Computed values

- Sr2GaPbN (P21/m): r2SCAN meta-GGA bulk elastic modulus 44 GPa
- Zn4O(AsO4)2 (P21/c): r2SCAN meta-GGA high-frequency dielectric constant ε_∞ (r2SCAN) 3.54
- Cu2Nb8O21 (C2/m): HSE06 hybrid DFT theoretical band gap 2.3 eV; vs measured: band gap = 1.65 eV (powder, UV-vis diffuse reflectance)
- Fe15Ir (Pm-3m): r2SCAN meta-GGA bulk elastic modulus 186 GPa